Computed values

Calculations on α-beryllium chloride (+1.5% strain applied along the [001] axis) with r2SCAN+D3(BJ) yield a longest Be bond length in the first coordination shell of 2.031 Å and an avg. transverse strain ε_T of -0.245 %. As measured, CuCl (F-43m) has a band gap of 3.4 eV (direct). With DFT-PBEsol, we obtain for wurtzite copper(I) chloride (space group P6_3mc) a computed minimum direct energy gap of 0.594 eV. With MACE-MPA-0 (machine-learned potential), we obtain for B2MnNb2 (space group P4/mbm) a cell volume per atom of 11.4 Å³ per atom. With CHGNet 0.3.0 (machine-learned potential), we obtain for CaMoO6SrZr (space group Pmmm) (remark: without LO-TO splitting) a highest-frequency Γ mode without LO–TO splitting of 748 1/cm. With r2SCAN+D4, we obtain for BiSe (bismuth monoselenide) (space group P6_3mc) a density of states N(E) averaged over approximately E_F ± 0.2 eV of 0.676 states/eV per atom. With vdW-DF, we obtain for AlInSb2 (space group R3m) (remark: without LO-TO splitting) a highest-frequency Γ mode without LO–TO splitting of 291 1/cm. With DFT (LDA), we obtain for Cr2SbP2 (space group P63/mmc) a density of states N(E) averaged over approximately E_F ± 0.2 eV of 1.020 states/eV per atom. Calculations on GaZn (space group P4/mmm) with DFT (LDA) yield a ΔE_f of 0.09 eV per atom. With DFT-PBE, we obtain for Ca2O6TiZr (space group P4mm) (remark: without LO-TO splitting) a highest-frequency Γ mode without LO–TO splitting of 794 1/cm. With DFT-PBE, we obtain for Ba2O6TiZr (space group P4/mmm) an a-axis lattice constant of 5.830 Å, a c-axis lattice parameter of 4.160 Å, a crystal density of 5.986 g/cm^3 and a nearest-neighbor distance averaged over all atoms of 2.206 Å. Calculations on GaK2Li3O4 (space group P2_1/c) ((001) plane strained biaxially by +1.6%) with HSE06@PBE yield a computed energy band gap of 4.97 eV. Calculations on MgPbSSe (space group R3m) with revPBE+D3(BJ) yield a computed energy band gap of 0.84 eV. With DFT (LDA), we obtain for Ga2InO6Sc (space group R3) (R3-ordered, unlike-pair fraction 46%) (remark: doubtful: it includes the strain energy of another functional's geometry) an energy per atom referenced to the R3-ordered phase with 54% unlike pairs of 13.17 meV atom⁻¹. With DFT (r2SCAN), we obtain for Cs2F12Zn3Zr (space group R-3m) ((0001) plane strained biaxially by +2.4%) a total energy per atom referenced to zero strain of 5.490 meV atom⁻¹ and an average in-plane stress (σ_xx + σ_yy)/2 (tensile > 0) of 2.347 GPa. With DFT-PBE, we obtain for C2SiTi (space group P-4m2) a C13 of 130.2 GPa, a C33 of 299.8 GPa, a C44 of 57.26 GPa, a Hill-averaged Poisson ratio of 0.342, an isotropic aggregate V_P of 8.772 km s⁻¹ and a v_t (polycrystal) of 4.294 km s⁻¹. With DFT-PBEsol, we obtain for C3Ta2V (space group Immm) a ΔE_f of -0.58 eV per atom. With PET-OMAD-S (machine-learned potential), we obtain for GeSi4 (space group R3m) a cell volume per atom of 20.5 Å³ per atom. Calculations on HfNbO8Ti2 (space group Pmmm) ((100) plane strained biaxially by -1%) with DFT-PBE (remark: doubtful) yield a density of states N(E) averaged over approximately E_F ± 0.4 eV of 0.340 states/eV per atom and a spin polarization near the Fermi level of 21.01 %. Calculations on NiC6 (space group P6/mmm) with DFT (LDA) yield a density of states N(E) averaged over approximately E_F ± 0.2 eV of 0.061 states/eV per atom. Calculations on Ge2O6Sn (space group C222) with PBE0 yield a computed minimum direct energy gap of 5.141 eV. Experimentally, Mo6PbS8 (R-3) has a density of 6.18 g/cm³ (Chevrel) and a = 9.198, c = 11.442 Å (diffraction). Calculations on Mo6PbS8 Chevrel phase with DFT-PBE yield a crystal density of 5.984 g/cm^3, a nearest-neighbor distance averaged over all atoms of 2.447 Å, an a-axis lattice constant of 9.295 Å, a c-axis lattice parameter of 11.56 Å and an average distance from the Pb site to its 2 nearest neighbors of 2.832 Å. Calculations on Hf2S10Zr3 (space group R-3m) with DFT-PBE yield a cell volume per atom of 20.3 Å³ per atom. With DFT-PBEsol, we obtain for HfN2Ti (space group P4/mmm) (+1.6% strain applied along the [110] axis) an a-axis lattice constant of 3.115 Å, a c-axis lattice parameter of 4.356 Å, a crystal density of 9.994 g/cm^3, a nearest-neighbor distance averaged over all atoms of 2.178 Å, a smallest first-neighbour distance of nitrogen of 2.178 Å and a longest N bond length in the first coordination shell of 2.223 Å. With DFT-PBE, we obtain for Ba2O6PbZr (space group Fm-3m) ((001) plane strained biaxially by -3%) a CBM effective mass of 0.37 m_0. With HSE06@PBE, we obtain for HfO6SiSn (space group P2) ((001) plane strained biaxially by +1%) a computed minimum direct energy gap of 5.052 eV. With DFT (r2SCAN), we obtain for SnTeO4 (space group Cmmm) a CBM effective mass of 0.43 m_0. Calculations on HfN8Si5 (space group Pm) with PET-MAD-S 1.6 (machine-learned potential) yield a ΔE_f of -1.26 eV per atom. Calculations on GeHf3N8Si2 (space group Pm) with DFT-PBEsol yield a CBM effective mass of 0.43 m_0. Calculations on CrMo2N3 (space group P-6m2) with DFT-PBE (remark: doubtful: it includes the strain energy of another functional's geometry) yield a ΔE_f of -0.35 eV per atom. With DFT-PBEsol, we obtain for Mo3Te3Tl (space group P6_3/m) (-0.8% strain applied along the [0001] axis) a total energy per atom referenced to zero strain of 0.950 meV atom⁻¹ and a σ_uniaxial (tensile > 0) of -1.476 GPa. Measurements on CsPbBr3 (Pnma) find a volume of 39.83 Å³/atom (diffraction). With CHGNet 0.3.0 (machine-learned potential), we obtain for CsPbBr3 (cesium lead bromide) (space group I4/mcm) a cell volume per atom of 42.2 Å³ per atom. Calculations on CuAu-ordered GaInP2 (space group P-4m2) (+0.8% biaxial strain in the (001) plane) with DFT-PBEsol (remark: doubtful) yield an ε(0) of 14.1.